DFT results

rhombohedral CuYF$_6$ [R$\bar{3}$m]
functional: PBEsol+DMFT
maximum long-time d-shell magnetic moment in the paramagnetic phase: 1.782 μB
instantaneous d-shell moment (maximum over sites): 1.833 μB

tetragonal ordered Al$_2$Sn$_{0.5}$Si$_{0.5}$Te [I$\bar{4}$], on the lattice of Al4SnSiSe2
functional: GGA-PBEsol
remark: doubtful
hole eff. mass (directional harmonic avg.): 0.241 m₀

rhombohedral Al$_2$MnGeO$_6$ [R3]
functional: rigid-ion Morse (force field)
G$_H$: 99.35 GPa
Young's modulus (Voigt–Reuss–Hill average): 257.5 GPa
elastic modulus C$_{11}$: 384.0 GPa
elastic modulus C$_{12}$: 159.5 GPa
elastic modulus C$_{13}$: 107.2 GPa
elastic modulus C$_{33}$: 379.0 GPa

CsScS2 [P63/mmc]
functional: MACE-MPA-0 (machine-learned potential)
compression modulus: 47 GPa

triclinic C$_8$H$_{26}$Al$_2$N$_4$ [P$\bar{1}$], at 3 GPa
functional: SevenNet-0+D3(BJ) (machine-learned potential)
volume per atom: 7.1 Å³/atom

orthorhombic SAsF$_3$ [Pnma]
functional: rev-vdW-DF2
remark: doubtful: it relaxed to a cell whose proportions differ from the given one's by over 8%
CBM effective mass: 0.82 m₀

rhombohedral GaV$_6$N [R$\bar{3}$]
functional: HSE06
remark: doubtful: it includes the strain energy of another functional's geometry
ΔH$_f$: -0.47 eV/atom

tetragonal Cu$_5$AuP [P4/mmm]
functional: GGA-PBEsol
mean density of states in a window of roughly ±0.2 eV centred on E$_F$: 0.375 states/eV per atom

Fe3As [P63/mmc]
functional: MACE-MPA-0 (machine-learned potential)
compression modulus: 118 GPa

tetragonal Al$_2$CuPSe$_2$ [I$\bar{4}$m2]
functional: GGA-PBEsol
hole eff. mass (directional harmonic avg.): 0.411 m₀

Ta2GaSi [P63/mmc]
functional: MS-PBEl
mean density of states in a window of roughly ±0.2 eV centred on E$_F$: 0.531 states/eV per atom

monoclinic Ni$_2$PdCoSi$_4$ [Pm], +3% biaxial strain in the (001) plane, other dimensions held
functional: r²SCAN
mean density of states in a window of roughly ±0.2 eV centred on E$_F$: 0.265 states/eV per atom
average in-plane normal stress (+ tensile, − compressive): 10.81 GPa

triclinic C$_{20}$H$_{20}$S$_2$ [P$\bar{1}$]
functional: HSE06+D3(BJ)
volume per atom: 9.5 Å³/atom
experiment: volume 10.03 Å³/atom (300 K, diffraction)

cassiterite (stannic oxide), +0.8% uniaxial strain along [110]
functional: rVV10
volume per atom: 12.8 Å³/atom
experiment: unstrained SnO2 (P42/mnm): volume 11.91 Å³/atom (diffraction)

tetragonal ordered Cd$_{0.6}$Zn$_{0.4}$Te [I$\bar{4}$m2]
functional: GGA-PBEsol
lowest Γ-point phonon frequency excluding acoustic modes (imaginary reported as negative): 25.09 cm⁻¹

hexagonal Laves phase Cr$_2$Ta
functional: GGA-PBEsol
calculated bandgap energy: 0.00 eV

Gd2CN2O2 [P-3m1], on the lattice of Ho2CN2O2
functional: SCAN0
calculated bandgap energy: 5.78 eV

monoclinic ordered GeS$_{0.25}$Se$_{0.5}$Te$_{0.25}$ [Pm], +3% shear strain between [010] and [100]
functional: rev-vdW-DF2
remark: doubtful
CBM effective mass: 0.27 m₀

orthorhombic Co$_5$IrSc$_6$ [Cmmm]
functional: MS-PBEl
calculated bandgap energy: 0.00 eV

tetragonal Zr$_3$Se$_2$ [I4/mmm], at 4.5 GPa
functional: rVV10
volume per atom: 21.1 Å³/atom

tetragonal In$_5$MnLa [P4/mmm], -0.5% biaxial strain in the (100) plane
functional: GGA-PBEsol
volume per atom: 23.5 Å³/atom

hexagonal Al$_3$IrNb$_2$ [P6$_3$/mmc]
functional: GGA-PBEsol
volume per atom: 15.3 Å³/atom

orthorhombic NiPd$_2$ [Pnma], spins alternating (010) planes
functional: r²SCAN
calculated bandgap energy: 0.00 eV

hexagonal CoAuO$_2$ [P6$_3$/mmc], -2.25% uniaxial strain along [0001]
functional: r²SCAN
energy difference ΔE with respect to the unstrained lattice: 6.763 meV per atom
axial stress under uniaxial loading (tensile positive): -8.900 GPa